LiYAuAl [F-43m] by r²SCAN -> computed band gap 0.3 eV
Al₃CoNi₂ [#123] by HSE -> density of states within about 0.2 eV of the Fermi level 0.244 states/eV per atom
Ga7P2Bi4Sb [R3m] by MACE-MPA-0 (machine-learned potential) -> lowest optical phonon at the zone centre (negative if imaginary) 19.76 cm⁻¹
Co₃GaSc₂ [#166], under 10 GPa by r²SCAN -> lowest optical phonon at the zone centre (negative if imaginary) 112.4 cm⁻¹
Cu₃V [#221] by WC -> net moment 0.8 μB/atom
AgGaMn₂Te₄ [#121], same cell size and shape as AgMn₂InTe₄ by r²SCAN -> net moment 0.0 μB/atom
r-boron nitride [#160], uniaxial strain ∥ [112̄0]: +1.5% by HSE -> computed band gap 5.3 eV; vs experimental value: unstrained BN (3-layer polytype, R3m): optical gap 5.95 eV (8 K, micro-photoluminescence)
Be₂MgS₂Se [#9], uniaxial strain ∥ [001]: +1.2% by PBE0-1/3+SOC -> computed band gap 5.0 eV
Zn6MgS6Se [R3m] by GGA-PBEsol -> bulk modulus 73 GPa
As₂Cu₃K₃ [#166] by GGA-PBEsol -> volume 24 Å³/atom
2H-tungsten(IV) selenide by DFT-LDA -> computed smallest direct gap 1.478 eV; vs experimental value: smallest direct gap 1.73 eV (2H)
Li₂P₂PbSr [#164] by GGA-PBEsol -> extinction coefficient at 193 nm 1.890
Al₂S₂Se [#44] by r²SCAN -> energy of formation -1.2 eV/atom
HfPt₈ [#139] by GFN1-xTB (tight binding) (remark: without LO-TO splitting) -> top optical phonon 126 cm-1
Au₂Sn₂Sr [#139] by rev-vdW-DF2 -> density of states within about 0.2 eV of the Fermi level 0.460 states/eV per atom
BaMgSe₃Zn [#63] by DFT-LDA -> energy of formation -1.4 eV/atom
Ag2GeTe2S [Cmc21], at 2 GPa by HSE -> computed band gap 0.8 eV
CuRh₂ [#139] by HSE -> volume 13 Å³/atom
tetragonal barium metatitanate [#99], -1.6% equibiaxial strain in (110) by HISS+SOC -> computed smallest direct gap 4.266 eV; vs experimental value: unstrained BaTiO3 (tetragonal, P4mm): smallest direct gap 3.13 eV (single crystal, 298 K, from k^2 extrapolation, optical absorption edge)
YZnAs [P-6m2] by PET-OMat-S (machine-learned potential) -> energy of formation -0.7 eV/atom
Ba2LuAuO6 [Fm-3m] by GGA-PBEsol -> mean electron mass 0.42 m_e
CuGaIrTi [#216] by MACE-MPA-0 (machine-learned potential) (remark: without LO-TO splitting) -> top optical phonon 214 cm-1
CdMg₂S₅Zn₂ [#119] by PBEsol+D3(BJ) (remark: doubtful: it includes the strain energy of another functional's geometry) -> energy of formation -1.1 eV/atom
Mg₃S₂Se [#71] by GGA-PBEsol -> density 3.265 g/cm³, mean distance to the nearest neighbour 2.594 Å, lattice constant a 3.723 Å, lattice constant b 5.277 Å, lattice constant c 11.18 Å, mean distance from the Mg site to its 6 nearest neighbours 2.637 Å
AgTi5 [P-6m2] by HSEsol -> density of states within about 0.2 eV of the Fermi level 0.692 states/eV per atom
CdMg₂O₅Zn₂ [#166], uniaxial strain ∥ [11̄00]: -0.75% by PET-MAD-S 1.6 (machine-learned potential) -> energy relative to the unstrained cell 0.376 meV/atom, uniaxial stress, positive in tension -1.624 GPa
Cs2KYNb2O8 [P3m1] by r²SCAN (remark: doubtful) -> hole mass (harmonic mean over directions) 3.369 m_e
CuAu-ordered AlGaN₂, under 8 GPa by GGA-PBEsol -> volume 11 Å³/atom
Ba₂Cu₂HfSSe₄ [#8] by MACE-MPA-0 (machine-learned potential) -> energy of formation -1.3 eV/atom
rock-salt ZrN [Fm-3m], -1.6% biaxial strain in the (110) plane by DFT-LDA -> volume 11 Å³/atom; vs experimental value: unstrained ZrN (Fm-3m): volume 11.99 Å³/atom (diffraction)
CaMoS₄ [#88] by PBE0@PBE -> computed band gap 2.1 eV
MgZnHfTiN4 [P2/m], +2.4% biaxial strain in the (001) plane by HSE -> computed smallest direct gap 1.809 eV